HISS run on Y2In2AlN5 (R-3m) finished: min. optical phonon freq. at Γ (imag. as negative) = 81.15 cm-1
HSEsol run on Pd3Ti2 (C2/m) finished: calculated band gap = 0.00 eV
r²SCAN run on AlCoRu (Cmcm), -1.6% (001) biaxial strain finished: near-Fermi-level density of states (DOS, window half-width ≈ 0.2 eV) = 0.683 states/eV per atom, spin polarization around the Fermi energy = -45.97 %, largest local magnetic moment (spin contribution) = 2.057 μ_B, strain energy = 8.267 meV/atom, average of the two in-plane principal stresses (tension taken as positive) = -6.372 GPa
PET-MAD-S 1.6 (machine-learned potential) run on TiMoN (P4/nmm) finished: K0 = 238 GPa
PBEsol+D3(BJ) run on BeCsBr2Cl (Cmc21) (remark: doubtful: it includes the strain energy of another functional's geometry) finished: enthalpy of mixing ΔH_mix from the Cmc21 end members CsBeCl3 and CsBeBr3 = 2.445 meV/atom
HSE run on Al2Ca3Te6 (R3), -3% (0001) biaxial strain finished: calculated band gap = 1.90 eV
HSE12s run on Ga2B5N6P (R3m) finished: volume = 8.1 A^3/atom
HSE run on Ba4Se2STe (Pmmm) finished: maximum phonon frequency at Γ (simulation cell) = 183.4 cm-1, enthalpy of mixing ΔH_mix from the Pmmm end members Ba4Se3Te and Ba4S3Te = -4.630 meV/atom
HISS run on Al3WHf2 (R-3m) finished: min. optical phonon freq. at Γ (imag. as negative) = 113.8 cm-1
GGA-PBEsol run on InMn2AgTe4 (I-42m), -1.5% (001) biaxial strain finished: magnetic moment per atom = 0.00 μB/atom
GGA-PBEsol run on TlNaSe2 (P-6m2) finished: volume = 27.9 A^3/atom
r²SCAN run on Ga2Al2As3Sb (Fmm2) finished: hole effective mass mh* harmonically averaged over directions = 0.188 mₑ
r²SCAN run on Ru3Mo5 (P4/mmm), lattice fixed to that of Ta5Ru3 finished: near-Fermi-level density of states (DOS, window half-width ≈ 0.2 eV) = 1.257 states/eV per atom
GGA-PBEsol run on Sc3GaN4 (Pmmm), +1.6% biaxial strain in the (010) plane finished: calculated band gap = 0.42 eV
GGA-PBEsol run on HgBr3 (C2) (remark: doubtful) finished: unit-cell parameter b = 6.260 Å, c-axis length = 9.016 Å, β (conventional cell) = 122.9 deg
HISS run on SnAg5 (P2/m) finished: near-Fermi-level density of states (DOS, window half-width ≈ 0.4 eV) = 0.245 states/eV per atom
RPA@r2SCAN run on Na4H3F (I4/mmm) finished: E_f = -0.98 eV atom⁻¹
GGA-PBEsol run on Pd2Si (palladium silicide) (R-3m) finished: near-Fermi-level density of states (DOS, window half-width ≈ 0.2 eV) = 0.241 states/eV per atom, modulus of rigidity (Hill average) = 62.29 GPa, E_Hill = 167.4 GPa, direction-averaged ωp = 6.026 eV, basal-plane Drude plasma energy ħω_p = 6.246 eV, c-axis Drude plasma frequency = 5.560 eV [experiment: Pd2Si (P-62m): plasma energy = 2.8 eV (Drude fit to optical constants)]
RPA@r2SCAN run on InTa2 (I4/mmm) finished: E_f = 0.08 eV atom⁻¹
HSE12s run on InSrN (P4/nmm) finished: c33 = 162.6 GPa, c44 = 46.03 GPa, Poisson's ratio (Hill) = 0.254, longitudinal wave velocity of the polycrystalline aggregate = 4.515 km/s, transverse sound velocity vt of the polycrystalline aggregate = 2.592 km/s, elastic Debye temperature θD = 312.3 K
rVV10 run on Pt2Hf2Se7Te (P3m1) (remark: without LO-TO splitting) finished: maximum zone-center phonon frequency (no LO-TO splitting) = 211 cm-1
GGA-PBEsol run on Sr2Ir3Au (R-3m) finished: c33 = 222.6 GPa, c44 = 61.35 GPa, direction-averaged ωp = 3.415 eV, basal-plane Drude plasma energy ħω_p = 3.717 eV, c-axis Drude plasma frequency = 2.712 eV, orientation-averaged ρλ product = 13.90 10⁻¹⁶ Ω m²
GGA-PBEsol run on Nb2MoTaTi2C6 (C2) (remark: without LO-TO splitting) finished: maximum zone-center phonon frequency (no LO-TO splitting) = 716 cm-1
r²SCAN run on CsCa4As3 (P4/mmm) finished: E_f = -1.13 eV atom⁻¹
r2SCAN+D3(BJ)-ATM+SOC run on AlZnV4N2 (P-6m2) finished: E_f = -0.83 eV atom⁻¹
r²SCAN run on YNbO4 (yttrium niobate) (I41/amd) finished: hole effective mass mh* harmonically averaged over directions = 1.539 mₑ
r2SCAN+D3(BJ) run on AuLaOSe (P4/nmm) finished: min. optical phonon freq. at Γ (imag. as negative) = -71.39 cm-1
N12 run on SnInPd2 (P4/mmm) finished: volume = 17.8 A^3/atom
GGA-PBEsol run on Zn2CdMg5O8 (P4/mmm), under 2.5 GPa finished: min. optical phonon freq. at Γ (imag. as negative) = 72.69 cm-1
r2SCAN+SOC run on cubic strontium ferrate(IV), +1.5% axial strain in the [001] direction finished: magnetic moment per atom = 0.78 μB/atom [experiment: unstrained SrFeO3 (Pm-3m): saturation moment per atom = 0.7 μB (in a saturating field, 4 K, pulsed-field magnetization along [111])]
evGW0@r2SCAN run on GaVO4 (gallium vanadate) (C2/m), lattice fixed to that of AlVO4 finished: calculated lowest direct bandgap = 4.658 eV
GGA-PBEsol run on Mo3Si2 (P4/mbm) finished: volume = 14.1 A^3/atom